DFT results

We ran PET-OMat-S (machine-learned potential) on rhombohedral Mn2Ge3S2Se3 in R3m, no. 160 (0.5 GPa) and found that its volume is 20.5 Å³/atom.
In the lab, MgSO4 (Pnma) shows a volume of 11.30 Å³/atom (4 K, diffraction). When orthorhombic MgSO4 in Pmn21, no. 31 is calculated with PBEsol, the volume is 10.7 Å³/atom.
We ran MACE-MPA-0 (machine-learned potential) on BaHfSiO5 in C2/c and found that its volume is 14.6 Å³/atom.
Experiment gives PdSn2 (I41/acd) a volume of 21.37 Å³/atom (diffraction). We ran r2SCAN+rVV10 on cubic PdSn2 in Fm-3m, no. 225 and found that its volume is 22.4 Å³/atom.
We ran PBEsol on tetragonal ordered Rb0.5Li0.5GaS2 in I-4, no. 82 (+1% equibiaxial strain in (100)) and found that its volume is 23.5 Å³/atom.
When rhombohedral Nb2AuC in R-3m, no. 166 is calculated with r2SCAN-L, the volume is 15.2 Å³/atom.
When rhombohedral ordered Cd0.25Mg0.75S0.25Te0.75 in R3m, no. 160 is calculated with r2SCAN, the volume is 31.1 Å³/atom.
When HfPbO4 in Pmmm is calculated with PET-OMat-S (machine-learned potential), the volume is 13.7 Å³/atom.
When hexagonal Sr2PdAl2Ga in P-6m2, no. 187 is calculated with OFR2, the volume is 25.4 Å³/atom.
As measured, unstrained ZnO (P63mc) has a volume of 11.90 Å³/atom (298 K, diffraction). We ran r2SCAN on wurtzite ZnO in P63mc (-2% biaxial strain in the (10-10) plane) and found that its volume is 11.6 Å³/atom.
When tetragonal VNi6Bi in P4/mmm, no. 123 (-2% equibiaxial strain in (001)) is calculated with HSE06, the volume is 12.0 Å³/atom.
When tetragonal Au2CuAgIn8 in I4/mmm, no. 139 is calculated with PBEsol, the volume is 22.6 Å³/atom.
When orthorhombic RbAu2AsSe4 in I222, no. 23 (1.5 GPa) is calculated with PBEsol, the volume is 26.8 Å³/atom.
We ran HSE06 on rhombohedral AlB3As4 in R3m, no. 160 (8 GPa) and found that its volume is 14.8 Å³/atom.
We ran PBEsol on orthorhombic BiMoN3 in Cmcm, no. 63 (-2% equibiaxial strain in (001)) and found that its volume is 13.8 Å³/atom.
Experiment gives unstrained TaS2 (Fmm2) a volume of 35.06 Å³/atom (diffraction). We ran r2SCAN+D3(BJ) on 3R-TaS2 in R3m (-3% uniaxial strain along [0001]) and found that its volume is 18.9 Å³/atom.